HSE06 gives NiPt6Co4Fe [Pmm2, #25] (remark: doubtful: the cell isn't fully relaxed) a magnetic moment per atom of 1.34 μ_B/atom. PBEsol+SOC gives GaCrF6 [R-3, #148] (at the lattice parameters of CrAlF6) a magnetic moment per atom of 0.37 μ_B/atom. r2SCAN predicts that Co2Ca2O5 [Cc, #9] has a magnetic moment per atom of 0.00 μ_B/atom. r2SCAN predicts that PbCoIrMn [F-43m, #216] (at the lattice parameters of MnIrCoGe) has a magnetic moment per atom of 1.27 μ_B/atom. HSE06 predicts that Ni2Co2Fe [R3m, #160] ((0001) biaxial strain, ε = -0.75%) has a magnetic moment per atom of 1.78 μ_B/atom. HISS gives GdAg2In [Fm-3m] a magnetic moment per atom of 1.79 μ_B/atom. optB88-vdW gives C2CuN2Se2 [C2/m, #12] (under an applied pressure of 0.5 GPa) a magnetic moment per atom of 0.00 μ_B/atom. PBEsol predicts that Ce2O2S [P-3m1, #164] ((0001) biaxial strain, ε = +2%) (remark: doubtful: the smearing may have much effect on the result) has a magnetic moment per atom of 0.40 μ_B/atom. PBEsol gives Pt2CoW [I4/mmm, #139] (AFM, alternating (101) planes) a magnetic moment per atom of 0.00 μ_B/atom. r2SCAN predicts that Co8Mn4VTa3 [Pm-3m, #221] ((111) biaxial strain, ε = +1.5%) has a magnetic moment per atom of 1.50 μ_B/atom. r2SCAN+rVV10 gives RuNa2Br6 [R-3, #148] a magnetic moment per atom of 0.22 μ_B/atom. rev-vdW-DF2+U predicts that C14H10Cl4FeO2S7 [P-1, #2] (under an applied pressure of 4 GPa) has a magnetic moment per atom of 0.13 μ_B/atom. HSE06 gives AlMn [Pm-3m, #221] a magnetic moment per atom of 1.65 μ_B/atom. r2SCAN predicts that Ni3Ir [C2/m, #12] has a magnetic moment per atom of 0.67 μ_B/atom. r2SCAN predicts that Co2Ru3 [I4/mmm, #139] (+2.4% [001] uniaxial strain, lateral dimensions fixed) (remark: doubtful: it relaxed to a cell whose proportions differ from the given one's by over 8%) has a magnetic moment per atom of 1.06 μ_B/atom. mBJ gives MnTiHfSr3O9 [P3m1, #156] (at the lattice parameters of Ba3HfTiMnO9) a magnetic moment per atom of 0.20 μ_B/atom. SCAN+rVV10 predicts that VNi7 [Fm-3m] (remark: doubtful) has a magnetic moment per atom of 0.31 μ_B/atom. r2SCAN gives SnPt6Cr [P4/mmm, #123] a magnetic moment per atom of 0.41 μ_B/atom. HSE06 gives Rb2PuO2Cl4 [C2/m] (+2.4% biaxial strain in the (001) plane) a magnetic moment per atom of 0.22 μ_B/atom. When unstrained MnCo2Si (L2_1 Heusler, Fm-3m) is measured, the saturation moment per atom is 1.242 μB (5 K, SQUID magnetometry). r2SCAN gives Heusler MnCo2Si [Fm-3m] (-2.4% biaxial strain in the (001) plane) a magnetic moment per atom of 1.25 μ_B/atom. TASK predicts that PbCo2Mg2 [P4/mbm, #127] has a magnetic moment per atom of 0.53 μ_B/atom. GAM gives GaZn3Ir2Fe4Ru2Ti4 [Fmm2, #42] (under an applied pressure of 6 GPa) (remark: doubtful) a magnetic moment per atom of 0.34 μ_B/atom. HSE06 gives CrCs2F4 [I4/mmm, #139] (remark: not the ground state) a magnetic moment per atom of 0.00 μ_B/atom. HSEsol predicts that Fe6TiGe4Si2 [P6/mmm, #191] (+1.5% [1-100] uniaxial strain) has a magnetic moment per atom of 0.01 μ_B/atom.